First-principles data

When rock-salt RbBr (space group Fm-3m) (at 3 GPa) is calculated with PET-OMAD-S (machine-learned potential), the shear modulus (Hill average) is 8.33 GPa, the Young's modulus (Hill average) is 22.77 GPa, the elastic constant C11 is 70.00 GPa, the elastic constant C12 is 7.40 GPa, the elastic constant C44 is 1.88 GPa and the Poisson's ratio (Hill average) is 0.366. Experimentally, RbBr (Fm-3m) at ambient pressure has a C11 of 38.63 GPa (4.2 K) and a C44 of 3.9 GPa (single crystal, 298 K, adiabatic). Experimentally, RbBr (NaCl structure, Fm-3m) at ambient pressure has a Young's modulus of 16.71 GPa (polycrystal, 298 K, Voigt-Reuss-Hill average of single-crystal constants, from single-crystal elastic constants), a C12 of 4.95 GPa (single crystal, 298 K, adiabatic, ultrasonic) and a Poisson's ratio of 0.298 (polycrystal, 298 K, Voigt-Reuss-Hill average of single-crystal constants, from single-crystal elastic constants). Experimentally, RbBr (rock salt, Fm-3m) at ambient pressure has a shear modulus of 6.46 GPa (single crystal, 300 K, Hill average of measured single-crystal constants, ultrasonic pulse). When CdAs2O6 (space group P-31m) (at 1.5 GPa) is calculated with PET-OMat-S (machine-learned potential), the lowest optical phonon at the zone centre (negative if imaginary) is 128.9 cm⁻¹, the mean lattice thermal conductivity at 300 K is 9.706 W/(m K), the lattice thermal conductivity across the c axis at 300 K is 12.04 W/(m K), the lattice thermal conductivity along the c axis at 300 K is 5.045 W/(m K) and the mean lattice thermal conductivity at 300 K with a single isotope of each element is 9.828 W/(m K). When L12 Pt3Sn (space group Pm-3m) (+1% biaxial strain in the (001) plane) is calculated with PET-MAD-S 1.6 (machine-learned potential), the energy relative to the unstrained cell is 1.416 meV/atom and the mean in-plane stress, positive in tension is 1.335 GPa. We ran DFT-PBEsol on niggliite (PtSn) and found that its density of states within about 0.2 eV of the Fermi level is 0.359 states/eV per atom, its mean Fermi velocity is 10.53 10⁵ m/s, its Drude plasma energy (mean over directions) is 7.285 eV, its Drude plasma energy (in the basal plane) is 7.953 eV, its Drude plasma energy (along c) is 5.717 eV and its resistivity times mean free path, ρλ (mean over directions) is 10.08 10⁻¹⁶ Ω m². When zinc-blende indium(III) phosphide (space group F-43m, No. 216) (uniaxial strain ∥ [001]: -2.25%, transverse dimensions constant) is calculated with revPBE, the mean electron effective mass is 0.04 electron masses. Experimentally, unstrained InP (F-43m) has an electron mass of 0.078 m_e (Γ valley). When ordered AlP0.5As0.5 (space group R-3m, No. 166) is calculated with DFT (LDA) (remark: doubtful: it includes the strain energy of another functional's geometry), the formation energy is -0.32 eV per atom. When rock-salt tantalum monocarbide (space group Fm-3m, No. 225) is calculated with DFT-PBE, the volume is 11.2 Å³ per atom. Experimentally, it has a volume of 11.04 Å³/atom (diffraction). When CdMg2N2 (space group P-3m1, No. 164) is calculated with DFT (r2SCAN), the hole mass (harmonic mean over directions) is 1.307 m_e.